Task: estimate the r2SCAN+U result for NiMoO3 (P6322).
Answer: volume per atom 10.5 Å³ per atom

Q: What does r2SCAN give for Ga8Fe4Y (I4/mmm)?
A: The volume per atom is 14.8 Å³ per atom.

Task: estimate the r2SCAN+rVV10 result for Hf2Au2O5 (P21/c).
Answer: volume per atom 12.5 Å³ per atom

Task: estimate the r2SCAN result for WSr2O4S (C2/c).
Answer: volume per atom 19.4 Å³ per atom

Task: estimate the r2SCAN+rVV10 result for GeTaSe4 (Pm).
Answer: volume per atom 24.4 Å³ per atom

Q: What does r2SCAN give for CuSi2 (P-3)?
A: The volume per atom is 16.9 Å³ per atom.

Q: What does r2SCAN give for RhNiSe4 (P21/c)?
A: The volume per atom is 18.2 Å³ per atom.

Q: What does r2SCAN give for Mg2Cu2O3 (Pmn21)?
A: The volume per atom is 9.8 Å³ per atom.

Q: What does r2SCAN give for BeSrO2 (P3121)?
A: The volume per atom is 11.9 Å³ per atom.

Task: estimate the r2SCAN result for Ag3ZrSi (C2/m).
Answer: volume per atom 17.5 Å³ per atom

Task: estimate the r2SCAN+U+rVV10 result for NiZnSb2O5 (P-1).
Answer: volume per atom 15.4 Å³ per atom

Task: estimate the r2SCAN result for FeCoNiCuSr2N4 (P1).
Answer: volume per atom 13.8 Å³ per atom

Task: estimate the r2SCAN+rVV10 result for PtZnAg2S4 (C2/m).
Answer: volume per atom 18.4 Å³ per atom

Task: estimate the r2SCAN result for DyFeO3 (dysprosium orthoferrite) (R3c).
Answer: volume per atom 11.6 Å³ per atom
Measurements on DyFeO3 (Pnma) find a volume of 11.31 Å³/atom (293 K, diffraction).

Task: estimate the rev-vdW-DF2 result for Mg9Bi2Te6 (C2).
Answer: volume per atom 34.2 Å³ per atom

Q: What does r2SCAN give for InSc2N3 (I4/mmm)?
A: The volume per atom is 11.8 Å³ per atom.

Q: What does r2SCAN+U+rVV10 give for Co2ClF3 (P2/m)?
A: The volume per atom is 13.8 Å³ per atom.

Task: estimate the r2SCAN result for CuNb5B3 (Cmcm).
Answer: volume per atom 13.0 Å³ per atom

Q: What does r2SCAN give for CuMg17C18N36 (C2/m)?
A: The volume per atom is 10.8 Å³ per atom.

Task: estimate the r2SCAN result for W4Ge3 (P4/nmm).
Answer: volume per atom 15.3 Å³ per atom

Task: estimate the r2SCAN result for Ga2V5Ti (P-4m2).
Answer: volume per atom 14.4 Å³ per atom

Q: What does r2SCAN give for selenospinel Rh2CuSe4?
A: The volume per atom is 19.5 Å³ per atom.

Task: estimate the r2SCAN result for GaCr (Pnma).
Answer: volume per atom 14.6 Å³ per atom
Measurements on GaCr (R-3m) find a volume of 13.78 Å³/atom (diffraction).

Q: What does r2SCAN+rVV10 give for MoSnO3 (P-1)?
A: The volume per atom is 15.0 Å³ per atom.